Q: What does GGA-PBEsol give for AgBS2 [P21]?
A: The effective mass of electrons is 1.43 m₀.

Task: estimate the MACE-MPA-0+D3(BJ) (machine-learned potential) result for In$_{2}$AlGaP$_{3}$As [Cm] ((010)-plane biaxial strain: +0.5%).
Answer: elastic strain energy 0.552 meV/atom and mean in-plane normal stress in the tension-positive convention 0.742 GPa

Task: estimate the HSE result for HfCuAl5 [P4/mmm].
Answer: mean density of states in a window of roughly ±0.2 eV centred on E$_{F}$ 0.401 states/eV per atom

Q: What does LDA give for Na$_{2}$ZnSiS$_{4}$ [I-4]?
A: The hole conductivity effective mass (directional harmonic mean) is 0.652 m₀.

Q: What does BEEF-vdW give for CuPbGeAs3 [P1]?
A: The computed energy gap is 0.00 eV.

Q: What does r²SCAN+rVV10 give for FeC$_{4}$O$_{4}$ [Ibam]?
A: The mass density is 2.252 g cm⁻³, the average nearest-neighbor distance ⟨d$_{NN}$⟩ is 1.215 Å, the cell parameter a is 6.659 Å, the unit-cell parameter b is 13.68 Å, the cell length c is 5.433 Å and the average Fe-site bond length (4 nearest neighbors) is 1.791 Å.

Q: What does r²SCAN give for KNaCa$_{2}$F$_{2}$Br$_{4}$ [Amm2]?
A: The effective mass of electrons is 0.40 m₀.

Task: estimate the GGA-PBEsol result for layered perovskite K$_{2}$SrTa$_{2}$O$_{7}$ (pressure: 9 GPa).
Answer: cell volume per atom 13.3 Å³/atom
As measured, K2SrTa2O7 (I4/mmm) at ambient pressure has a volume of 14.42 Å³/atom (diffraction).

Task: estimate the LDA result for VSnS$_{2}$Se$_{2}$ [P-3m1] ((0001)-plane biaxial strain: +2%).
Answer: net magnetization 0.18 Bohr magnetons per atom

Q: What does PET-OMAD-S (machine-learned potential) give for LaTeF [P4/nmm]?
A: The cell volume per atom is 23.2 Å³/atom.

Q: What does GGA-PBEsol give for Cu4ZnAl [C2/m]?
A: The cell parameter a is 8.278 Å, the unit-cell parameter b is 3.478 Å, the cell length c is 5.331 Å, the mass density is 7.923 g cm⁻³, the average nearest-neighbor distance ⟨d$_{NN}$⟩ is 2.544 Å and the conventional unit cell angle β is 108.8 deg.

Q: What does GW (G0W0@r²SCAN) give for magnesium telluride [Fm-3m] (pressure: 2 GPa)?
A: The computed energy gap is 1.55 eV.
In the lab, MgTe (zincblende, F-43m) at ambient pressure shows a band gap of 3.4 eV (direct, low temperature).

Q: What does PET-OMat-S+D3(BJ) (machine-learned potential) give for beta-cristobalite silicon dioxide [I-42d] (+1.5% shear deformation between [110] and [001])?
A: The elastic strain energy is 0.407 meV/atom and the shear stress is 0.545 GPa.

Task: estimate the HSE result for Zn6SeSTe4 [I222, orthorhombic] (-0.8% biaxial strain parallel to (010)).
Answer: cell volume per atom 23.6 Å³/atom

Task: estimate the r²SCAN+SOC result for La$_{2}$Ag$_{2}$SiZn [P3m1].
Answer: computed energy gap 0.00 eV

Q: What does r²SCAN give for Sr3BAsO3 [P63/mmc]?
A: The cell volume per atom is 19.7 Å³/atom.